Within GW (G0W0@HSE06), trigonal InCdGaF6 (space group P312, #149) is found to have a calculated band gap E_g of 5.92 eV.
Within MACE-MPA-0 (machine-learned potential), orthorhombic B3AlP3As (space group Amm2, #38) (at 1.5 GPa) is found to have a volume per atom of 13.9 Å³ per atom.
Within PBEsol, MnAu2Ga (space group Fm-3m) is found to have a volume per atom of 15.8 Å³ per atom.
trigonal ordered SnS1.5Te0.5 (space group P-3m1, #164) (-0.5% biaxial strain in the (0001) plane) was studied in r2SCAN+D3(BJ), where its strain energy E_s equals 0.548 meV per atom and its ⟨σ_∥⟩ (tension positive) equals -0.689 GPa.
Within r2SCAN, tetragonal W2NbIr (space group P42/mmc, #131) is found to have a density of states within about 0.2 eV of the Fermi energy of 1.068 states/eV per atom.
WOF3 (space group Cmcm) was studied in rVV10, where its volume per atom equals 12.9 Å³ per atom.
Within HSE06, tetragonal CdCu4 (space group I4/m, #87) is found to have a density of states within about 0.2 eV of the Fermi energy of 0.230 states/eV per atom.
orthorhombic ordered Rb0.5Na0.5HI2 (space group I222, #23) was studied in HSE06, where its polycrystalline shear wave velocity equals 0.896 km s⁻¹ and its Debye temperature derived from elastic moduli equals 89.24 K.
monoclinic SrSnP2O8 (space group C2/m, #12) was studied in HSE06, where its calculated band gap E_g equals 5.76 eV. Measurements on SrSnP2O8 (phase not stated) find an optical gap of 3.76 eV (UV absorption edge, UV-Vis absorption).
cubic NaSrCdBi (space group F-43m, #216) was studied in SevenNet-0 (machine-learned potential), where its G_Hill equals 3.67 GPa, its VRH Young's modulus equals 10.49 GPa, its C11 equals 26.66 GPa, its C12 equals 23.60 GPa, its C44 equals 6.50 GPa and its Poisson's ratio ν_H in the Hill approximation equals 0.429.
rhombohedral GaAl2B2Sb5 (space group R3m, #160) was studied in vdW-DF2 (remark: without LO-TO splitting), where its highest phonon wavenumber at q = 0 (without LO–TO splitting) equals 516 cm^-1.
trigonal MgZn5Se6 (space group P3m1, #156) was studied in GW (G0W0@HSE06), where its calculated band gap E_g equals 3.05 eV.
tetragonal NiAl4Pb (space group P4/mmm, #123) was studied in PET-OMat-S (machine-learned potential), where its heat of formation equals -0.10 eV/atom.
Within HSE06, Cs2CuAuBr6 (space group I4/mmm) (on the lattice of Cs2CuAuI6) is found to have a calculated band gap E_g of 1.84 eV.
Within EV93, trigonal ordered ReS1.25Se0.75 (space group P3m1, #156) is found to have a density of states within about 0.4 eV of the Fermi energy of 0.957 states/eV per atom.
Within PET-MAD-S 1.6 (machine-learned potential), trigonal NbWSiC3 (space group P3m1, #156) is found to have a volume per atom of 12.4 Å³ per atom.
tetragonal ordered AlP0.5As0.5 (space group I-42d, #122) was studied in PET-OMat-S+D3(BJ) (machine-learned potential), where its volume per atom equals 21.4 Å³ per atom.
Within PBEsol, hexagonal LiPbN (space group P63mc, #186) is found to have a calculated band gap E_g of 0.98 eV.
trigonal TaVMoS6 (space group P3m1, #156) was studied in rVV10, where its volume per atom equals 18.7 Å³ per atom.
Sr2Cu2GeSi (space group P4mm) was studied in revTPSS, where its density of states within about 0.2 eV of the Fermi energy equals 0.486 states/eV per atom.
orthorhombic ordered AlSnSe1.5S0.5 (space group Fmm2, #42) (-4.5% uniaxial strain along [010]) was studied in LDA, where its volume per atom equals 23.7 Å³ per atom.
Within LDA, monoclinic AgNCO (space group P21/m, #11) (+2% biaxial strain in the (001) plane) (remark: without LO-TO splitting) is found to have a highest phonon wavenumber at q = 0 (without LO–TO splitting) of 2270 cm^-1. As measured, unstrained AgNCO (P21/m) has a highest zone-centre phonon of 2152 cm⁻¹ (powder, FT-IR absorption).
Within r2SCAN, orthorhombic MgAu3B (space group Amm2, #38) is found to have a D_calc of 12.55 g/cm^3, an avg. NN distance r_NN of 2.286 angstrom, a lattice constant a of 3.536 angstrom, a b lattice parameter of 5.577 angstrom, a c-axis lattice parameter of 8.400 angstrom and a mean radius of the first coordination shell around the gold site of 2.235 angstrom.
Within PET-OMat-S (machine-learned potential), Li5PS (space group P4/mmm) (remark: without LO-TO splitting) is found to have a highest phonon wavenumber at q = 0 (without LO–TO splitting) of 477 cm^-1.
Pt2Pd2Zn (space group Immm) was studied in PBEsol, where its density of states within about 0.2 eV of the Fermi energy equals 1.045 states/eV per atom, its G_Hill equals 61.92 GPa, its VRH Young's modulus equals 169.8 GPa, its Poisson's ratio ν_H in the Hill approximation equals 0.371, its v_L (polycrystal) equals 4.438 km s⁻¹ and its polycrystalline shear wave velocity equals 2.009 km s⁻¹.
Within LDA, orthorhombic Sc3CuGaAl2Ge2 (space group Amm2, #38) (remark: doubtful: it includes the strain energy of another functional's geometry) is found to have a heat of formation of -0.70 eV/atom.
PtMn (space group Pm-3m) was studied in AM05 (remark: not the ground state), where its magnetization M equals 2.22 Bohr magnetons per atom.
Within HSE06, hexagonal YPt (space group P63/mmc, #194) is found to have a heat of formation of -1.36 eV/atom. Experiment gives YPt (phase not stated) a formation enthalpy of -208 kJ/mol (298 K, high temperature calorimetry).
rhombohedral ordered In0.8Al0.2As0.2Sb0.8 (space group R3m, #160) was studied in PET-OMat-S (machine-learned potential) (remark: without LO-TO splitting), where its highest phonon wavenumber at q = 0 (without LO–TO splitting) equals 296 cm^-1.
tetragonal CsHg4P2As (space group P4/mmm, #123) was studied in PBEsol+D3(BJ) (remark: without LO-TO splitting), where its highest phonon wavenumber at q = 0 (without LO–TO splitting) equals 194 cm^-1.
wurtzite CdS (+1.5% biaxial strain in the (11-20) plane) was studied in r2SCAN, where its lattice constant a equals 4.198 angstrom, its c-axis lattice parameter equals 6.875 angstrom, its D_calc equals 4.648 g/cm^3, its avg. NN distance r_NN equals 2.556 angstrom, its minimum first-shell distance around Cd equals 2.556 angstrom and its maximum distance from Cd to its first-shell neighbors equals 2.567 angstrom. Experiment gives unstrained CdS (P63mc) a density of 4.82 g/cm³ (300 K). Experiment gives unstrained CdS (hexagonal, P63mc) a = 4.14, c = 6.71 Å.
Within PET-OMat-S (machine-learned potential), trigonal VCr2Rh9 (space group P-3m1, #164) is found to have a C44 of 130.0 GPa, a Poisson's ratio ν_H in the Hill approximation of 0.233, a v_L (polycrystal) of 6.193 km s⁻¹, a polycrystalline shear wave velocity of 3.653 km s⁻¹ and a Debye temperature derived from elastic moduli of 504.4 K.